CdCl2-type NiI2 in R-3m, on the r2SCAN+U+rVV10 structure | r2SCAN+U+rVV10 with independent particles and HSE06's gap, at 589 nm | index of refraction 2.59 | birefringence Δn 0.118
CuCd(SeO3)2 in P2_1/c, no. 14, structure relaxed at the r²SCAN level | CAM-B3LYP | theoretical direct band gap 7.22 eV
Zr2InC MAX phase | r2SCAN, at 300 K with vibrations | mean atomic volume 18.6 Å³ per atom
CaMn2O4 in Pbcm | RPBE | mean atomic volume 12.0 Å³ per atom [lab value: volume = 10.82 Å³/atom (20 K, diffraction)]
wolframite-type MnMoO4 in P2/c | DFT-LDA | lattice parameter a 4.451 Å | b-axis lattice constant 5.407 Å | c-axis lattice parameter 4.744 Å | lattice angle β 91.19 degrees
beta-gallium monosulfide | r2SCAN meta-GGA | static k value 7.7 [lab value: static permittivity = 8.63 (average over crystal directions)]
Ba2CuTeO6 in C2/m, no. 12 | BLYP (remark: it relaxed far from the starting structure) | theoretical E_g 0.71 eV
cesium yttrium mercury selenide CsYHgSe3 in Cmcm, no. 63 | B3LYP | theoretical direct band gap 2.57 eV [lab value: optical gap = 2.54 eV (orthorhombic, single crystal, (001) face)]
dicalcium cuprate in Immm, no. 71 | HSEsol | E_f -2.32 eV per atom
chalcopyrite zinc silicon diarsenide | HSEsol | lattice parameter a 5.576 Å | c-axis lattice parameter 10.851 Å [lab value: a = 5.61, c = 10.88 Å]
rubidium tetrachlorocuprate(II) in Cmce, no. 64 | r2SCAN+U+rVV10 | local spin moment on Cu 0.59 μ_B
aragonite calcium carbonate | r2SCAN+D3 | ε_∞ 2.78 [lab value: CaCO3 (calcite, R-3c): electronic permittivity = 2.683 (in the basal plane, extrapolated from visible refractive index, refractive index dispersion)]
strontium iron arsenide in I4/mmm, no. 139 | r2SCAN meta-GGA | local spin moment on Fe 2.86 μ_B [lab value: ordered moment = 0.94 μB (for Fe)]
cesium copper niobium selenide Cs2CuNbSe4 in Fddd, no. 70, r2SCAN+rVV10 optimized structure | PBEsol with its own U and V | theoretical E_g 1.98 eV
marshite (cuprous iodide) | DFT-LDA | lattice parameter a 5.864 Å [lab value: a = 6.06 Å (zincblende)]
wurtzite CdS in P63mc | r2SCANh | compression modulus 62 GPa [lab value: bulk modulus = 59 GPa (hexagonal, 293 K, polycrystal average from single-crystal data)]
seligmannite (PbCuAsS3), structure relaxed at the r²SCAN level | HSE06 hybrid DFT | theoretical E_g 1.73 eV [lab value: band gap = 1.33 eV (295 K)]
indium trichloride in C2/m, no. 12 | r2SCAN meta-GGA | E_f -1.39 eV per atom [lab value: formation enthalpy = -126 kcal/mol (298 K)]
beta-FeSe in P4/nmm | revTPSS | local spin moment on Fe 2.15 μ_B
CsCl-type TmAu in Pm-3m, no. 221 | RPBE | mean atomic volume 23.1 Å³ per atom [lab value: volume = 21.73 Å³/atom (diffraction)]
rock-salt rubidium hydride in Fm-3m, no. 225 | r2SCAN+D4 | theoretical direct band gap 3.31 eV [lab value: optical gap = 4.91 eV (at an unstated temperature, by optical transmission)]
LiSrBO3 in P2_1/c, no. 14 | r2SCAN meta-GGA | theoretical direct band gap 5.40 eV
molybdenum(III) bromide in Pmmn, no. 59 | r2SCAN+rVV10 | local spin moment on Mo 1.87 μ_B
barium terbium niobium oxide Ba2TbNbO6 in I4/m, no. 87 | BLYP | ε_∞ 4.70